First-principles data

PBE run on Pt3SSe5, sheet (remark: doubtful) finished: electron affinity = 4.51 eV
PBEsol run on Ti2NBr (P-6m2, hexagonal), (0001) plane strained biaxially by -1% finished: lattice constant a = 3.035 Å, unit-cell edge length c = 6.490 Å, mass density = 6.083 g/cm3, mean NN distance = 2.284 Å, shortest bond length from Br to its first coordination sphere = 2.638 Å, distance from Br to its farthest first-shell neighbor = 2.638 Å
HSE06@PBE run on ordered Ga0.75Al0.25N (Pm, monoclinic), (001) biaxial strain, ε∥ = -3%, ε⊥ = 0 finished: calculated min. direct gap = 4.201 eV [experiment: Ga0.75Al0.25N (alloy, P63mc): band gap 3.95 eV (film, 106 nm, 300 K, spectroscopic ellipsometry)]
CHGNet 0.3.0 (machine-learned potential) run on MgCdSTe (R3m), +1% biaxial strain in the (11-20) plane finished: V/N = 29.3 Å³/atom
PBE run on BaCo2AsPO8 (R3, rhombohedral), (0001) plane strained biaxially by -2% (remark: doubtful) finished: DOS within ~0.4 eV of EF = 0.304 states/eV per atom, spin polarization around the Fermi energy = -99.35 %
LAK run on TlGaBi2 (P4/mmm, tetragonal) finished: V/N = 33.3 Å³/atom
HSE06 run on NaCrO2 (C2/m, monoclinic), constrained to the CuCrO2 lattice finished: calculated energy band gap = 2.24 eV
rev-vdW-DF2 run on Zn3GeO4 (R3m, rhombohedral), (0001) plane strained biaxially by -1% finished: calculated min. direct gap = 0.808 eV